How well do first-principles methods describe C4HClN2S2 (P21/c)?

Volume: calculated: rVV10 15.99 Å³/atom; HSE06+D3(BJ) 16.32 Å³/atom; r²SCAN+rVV10 15.92 Å³/atom; PET-OMat-S+D3(BJ) (machine-learned potential) 16.44 Å³/atom; DFT (LDA) 14.75 Å³/atom; vdW-DF2 17.2 Å³/atom; r²SCAN+D3(BJ) 16.16 Å³/atom | expt.: 16.40 Å³/atom (100 K, diffraction)